With PBEsol, we obtain for MnFePd3Co3 [P2/m] (+1.5% biaxial strain in the (010) plane) a volume of 12.7 Å³ per atom.
With MACE-MPA-0 (machine-learned potential), we obtain for SnCSi₂O₈ [#5] a volume of 12.6 Å³ per atom.
With PBE, we obtain for Al₃Ga₂Y₃N₈ [#156] a volume of 13.7 Å³ per atom.
Calculations on CsCl-type ruthenium monoaluminide (uniaxially strained by +2% along [111]) with PBE yield a volume of 13.7 Å³ per atom. Measurements on unstrained RuAl (Pm-3m) find a volume of 13.39 Å³/atom (diffraction).
Calculations on BaPbHf2O6 [Pmm2] with PBEsol yield a volume of 14.2 Å³ per atom.
With RPBE, we obtain for Tl₉ScLu₂ [#164] a volume of 28.1 Å³ per atom.
With LDA, we obtain for BiSb3Te6 [R3m] a volume of 31.8 Å³ per atom.
With PBE, we obtain for NiFeVSi [#119] (at a pressure of 4 GPa) a volume of 11.3 Å³ per atom.
With SevenNet-0 (machine-learned potential), we obtain for CoCuMo2 [P4/mmm] a volume of 13.1 Å³ per atom.
Calculations on Co₄Fe₉Mn₃ [#47] (uniaxially strained by -1.5% along [001]) with MEAM (force field) yield a volume of 11.7 Å³ per atom.
Calculations on hexagonal close-packed elemental ruthenium (at a pressure of 8 GPa) with PBE yield a volume of 13.4 Å³ per atom. Experiment gives Ru (P63/mmc) at ambient pressure a volume of 13.55 Å³/atom (diffraction).
Calculations on ZrHfPbBaO₆ [#47] with PET-OMat-S (machine-learned potential) yield a volume of 14.8 Å³ per atom.
With PBE+U, we obtain for CrRu₂Sr₃O₉ [#63] a volume of 12.6 Å³ per atom.
With PBE+SOC, we obtain for W₃Ti [#40] a volume of 16.2 Å³ per atom.
With LDA, we obtain for titanium monosilicide [#194] a volume of 16.0 Å³ per atom.
With PBE, we obtain for AgKH₂O₂ [#38] (at a pressure of 6 GPa) a volume of 11.8 Å³ per atom.
Calculations on SnGe₃ [#115] ((100) biaxial strain, ε = -1%) with LDA yield a volume of 24.2 Å³ per atom.
With PBE, we obtain for SnIn₂Bi₃Au₃ [#156] ((0001) biaxial strain, ε = +1%) a volume of 27.7 Å³ per atom.
With rigid-ion Morse (force field), we obtain for Ti₂CaBaO₆ [#123] a volume of 12.1 Å³ per atom.
With rev-vdW-DF2, we obtain for Nb₂W₂Se₃Te₅ [#156] a volume of 24.2 Å³ per atom.
With PBEsol, we obtain for Zn₂TeSe [#187] a volume of 28.8 Å³ per atom.
With r²SCAN, we obtain for hcp metallic silver ((10-10) biaxial strain, ε = +2.4%) a volume of 17.7 Å³ per atom. Experiment gives unstrained Ag (P63/mmc) a volume of 17.81 Å³/atom (diffraction).
Calculations on MgZn4S3Se2 [R3m] with AM05 yield a volume of 21.9 Å³ per atom.
Calculations on HgPtAs2 [R3m] with PBE yield a volume of 25.4 Å³ per atom.